Simulation summary

AuNbS3 (space group No. 11) by r2SCAN+D3(BJ) => lattice constant a 7.454 Å, lattice constant b 3.284 Å, lattice constant c 9.043 Å, density 6.088 g/cm³, mean distance to the nearest neighbour 2.361 Å, β of the conventional cell 107.9 °
SbIn3S4Te2 (space group No. 8), -1.6% uniaxial strain along [001] by HSE06 => lattice constant a 13.15 Å, lattice constant b 7.627 Å, lattice constant c 8.143 Å, density 4.291 g/cm³, mean distance to the nearest neighbour 2.535 Å, shortest distance from Te to its first shell of neighbours 2.724 Å
Mn2Co3Pt4Ni3 (space group P2/m) by PBEsol => lattice constant a 5.252 Å, lattice constant b 2.652 Å, lattice constant c 11.05 Å, density 13.81 g/cm³, mean distance to the nearest neighbour 2.561 Å, β of the conventional cell 103.7 °
Ga2Al6N6AsP (space group No. 8), +3% uniaxial strain along [100] by r2SCAN => lattice constant a 11.01 Å, lattice constant b 6.590 Å, lattice constant c 7.958 Å, density 3.876 g/cm³, mean distance to the nearest neighbour 1.973 Å, shortest distance from P to its first shell of neighbours 2.232 Å
LuBiC3N6 (space group No. 146), -1% biaxial strain in the (0001) plane by HSE06 => lattice constant a 6.412 Å, lattice constant c 15.03 Å, density 4.692 g/cm³, mean distance to the nearest neighbour 1.409 Å, shortest distance from N to its first shell of neighbours 1.204 Å, longest distance from N to its first shell of neighbours 1.239 Å
YHCl2 (space group No. 194), +1% uniaxial strain along [1-100] by r2SCAN+D3(BJ) => lattice constant a 3.754 Å, lattice constant c 12.96 Å, density 3.396 g/cm³, mean distance to the nearest neighbour 2.464 Å, shortest distance from Y to its first shell of neighbours 2.155 Å, longest distance from Y to its first shell of neighbours 2.172 Å
CF3I (space group No. 64), at 1.5 GPa by r2SCAN+D3(BJ) => lattice constant a 6.695 Å, lattice constant b 5.583 Å, lattice constant c 19.14 Å, density 3.638 g/cm³, mean distance to the nearest neighbour 1.495 Å, shortest distance from C to its first shell of neighbours 1.327 Å [experimental value: CF3I (Cmce): a = 7.535, b = 5.849, c = 19.323 Å (130 K, high-resolution neutron powder diffraction, on the paper's own axes)]
δ-molybdenum mononitride (space group No. 186), at 5 GPa by r2SCAN => lattice constant a 5.714 Å, lattice constant c 5.629 Å, density 9.178 g/cm³, mean distance to the nearest neighbour 2.138 Å, shortest distance from Mo to its first shell of neighbours 2.125 Å, longest distance from Mo to its first shell of neighbours 2.212 Å [experimental value: MoN (hexagonal) at ambient pressure: density = 9.2 g/cm³ (298 K); MoN (hexagonal, P63mc) at ambient pressure: a = 5.725, c = 5.608 Å (superstructure cell with doubled axes)]
RbRaF6 (space group Pm-3) by r2SCAN => lattice constant a 5.190 Å, density 5.055 g/cm³, mean distance to the nearest neighbour 2.257 Å
MoTlOCl4 (space group No. 5), +3% uniaxial strain along [001] by r2SCAN+rVV10 => lattice constant a 11.74 Å, lattice constant b 3.993 Å, lattice constant c 7.562 Å, density 4.591 g/cm³, mean distance to the nearest neighbour 2.294 Å, shortest distance from O to its first shell of neighbours 1.697 Å
Ba3Mg2Cu2As4 (space group P-3m1), -1% uniaxial strain along [11-20] by HSE06 => lattice constant a 4.419 Å, lattice constant c 16.91 Å, density 5.187 g/cm³, mean distance to the nearest neighbour 2.804 Å, shortest distance from Mg to its first shell of neighbours 2.666 Å, longest distance from Mg to its first shell of neighbours 2.714 Å
Ga5Al3P8 (space group No. 38), -2% uniaxial strain along [001] by HSE06 => lattice constant a 3.889 Å, lattice constant b 15.56 Å, lattice constant c 10.71 Å, density 3.472 g/cm³, mean distance to the nearest neighbour 2.359 Å, shortest distance from Ga to its first shell of neighbours 2.360 Å